tin(IV) fluoride (SnF₄) (No. 139), 2D sheet, 3-layer by LDA => ionization potential (IP) 10.98 eV
Al₂NP (No. 160), neutral oxygen interstitial defect (Oᵢ), biaxially strained by -1.5% in the (0001) plane (ordered-cell indices), supercell of 28 atoms by PBEsol => displacement d_max of the most displaced host atom 0.661 Å
RuNi₇Si₄ (No. 12), (100)-oriented surface, t_film = 5.1 Å by PBEsol => surface energy per unit area 2.33 J/m^2
GeSi₅ (No. 12) by PET-OMat-S (machine-learned potential) => E_f 0.01 eV per atom
La₃Si₂ (No. 127) by LDA => average DOS within approximately ±0.4 eV of the Fermi level 1.039 states/eV per atom
tungsten disulfide (WS₂) (No. 194), 2D sheet, 1L by rev-vdW-DF2 => theoretical direct band gap 1.933 eV [experimental value: bulk WS2 (P63/mmc): smallest direct gap 2.0 eV (300 K, A exciton transition energy, exciton binding not added)]
Si₂GeSn (No. 160), neutral vacancy on the germanium sublattice (V_Ge), 28-atom host supercell, chemical potentials taken from the elemental phases by PET-MAD-S 1.6 (machine-learned potential) => defect formation energy 1.35 eV
zirconium trialuminide (ZrAl₃) (No. 12), neutral vacancy on the aluminum sublattice (V_Al) (site 2 of 3), supercell size: 32 atoms by PBE => mean radial displacement of the defect's first coordination shell (positive outward) -0.036 Å, displacement d_max of the most displaced host atom 0.123 Å
Pb₂SSe (No. 166), (112̄0)-oriented surface, t_film = 4.3 Å by PBE => electron affinity χ 3.15 eV
AlN (F-43m), (110) surface, 15.5 Å film by PET-OMat-S (machine-learned potential) => surface energy per unit area 2.27 J/m^2
NaLiNb₂O₆ (No. 146) by PBEsol (remark: doubtful: it includes the strain energy of another functional's geometry) => mixing energy relative to LiNbO₃ and NaNbO₃ in the R3c structure 15.25 meV per atom
hexagonal cadmium telluride, cadmium-site aluminum (Al_Cd), substitution level 1/18 by PBE => unit cell dimension a 4.694 Å, c 7.604 Å, average bond length at the dopant site (4 nearest neighbors) 2.708 Å, per-atom volume change ΔV/V0 -0.013 %
Fe₄HfMnO₈ (No. 216) by PW91 (remark: not the ground state) => theoretical electronic band gap 0.00 eV
dicalcium cuprate (Ca₂CuO₃) (No. 71), (001)-oriented surface, t_film = 18.1 Å by PBEsol => workfunction 2.74 eV
titanium orthosilicate (TiSiO₄) (No. 65), (100)-oriented surface, t_film = 6.3 Å by LDA => electron affinity χ 4.94 eV
GeSiO₄ (No. 20) by revTPSS (remark: doubtful: it includes the strain energy of another functional's geometry) => E_f -2.16 eV per atom
BiSbSeTe2 (R3m), sheet, 2 layers by HSE06 (remark: doubtful) => ionization potential (IP) 4.73 eV
CrSn2 (P6422), (0001) surface, 5.0 Å film by LDA => workfunction 4.33 eV
iron selenide (FeSe) (No. 194), (112̄0)-oriented surface, t_film = 7.4 Å by r2SCAN (remark: doubtful) => workfunction 4.93 eV [experimental value: FeSe (P4/nmm): work function 5.05 eV (on the (001) face, by laser photoemission, on a cleaved crystal)]
TaWMo₂P₄ (No. 38), neutral vacancy on the molybdenum sublattice (V_Mo) (site 2 of 2), 24-atom host supercell, chemical potentials taken from the elemental phases by PBEsol => defect formation energy 2.41 eV
PbCdTe₂ (No. 166), (112̄0)-oriented surface, t_film = 11.2 Å by PBE (remark: doubtful: the gap is so narrow that the bands may be crossed or inverted) => theoretical electronic band gap 0.05 eV
γ′-NbCo₃, (111)-oriented surface, t_film = 12.4 Å by PBEsol => surface energy per unit area 3.01 J/m^2
Be₃ZnO₄ (No. 38), (010)-oriented surface, t_film = 6.8 Å by MACE-MPA-0 (machine-learned potential) => surface energy per unit area 2.62 J/m^2
Au₉HgSn₂ (No. 5), (100)-oriented surface, t_film = 13.2 Å by PBE => mean nearest-neighbour distance 2.833 Å, slab thickness d between the centres of the outermost atoms 12.56 Å, shortest interatomic distance 2.672 Å
Ta (Im-3m), In substituting for Ta, 1 in 32 by PBE => substitution energy E_sub 0.50 eV
CdZnSe₂ (No. 160), (112̄0)-oriented surface, t_film = 6.2 Å by r2SCAN => electron affinity χ 3.82 eV
Y2GeSiO7 (Cm) by SevenNet-0+D3(BJ) (machine-learned potential) => V/N 13.8 Å3/atom
WMoO6 (P4mm), Ta substituting for W, 1 in 4 by PBEsol => unit cell dimension a 5.316 Å, c 3.978 Å, average bond length at the dopant site (5 nearest neighbors) 1.932 Å, per-atom volume change ΔV/V0 0.880 %
Ca₂Sb (No. 139) by PBEsol => E_f -0.91 eV per atom
zinc-blende InP (F-43m) by GW (G0W0@PBE) => theoretical electronic band gap 0.84 eV [experimental value: band gap 1.42 eV (zincblende)]
lithium tantalate (LiTaO₃) (No. 63), (010)-oriented surface, t_film = 11.3 Å by PET-OMat-S+D3(BJ) (machine-learned potential) => surface energy per unit area 2.93 J/m^2
Pd₃Pt₅ (No. 139) by PBEsol => volumetric mass density 18.18 g cm⁻³, mean nearest-neighbour distance 2.754 Å, unit cell dimension a 5.508 Å, c 7.797 Å, average distance d_avg from Pt to the 12 nearest atoms 2.755 Å, average distance d_avg from Pd to the 12 nearest atoms 2.755 Å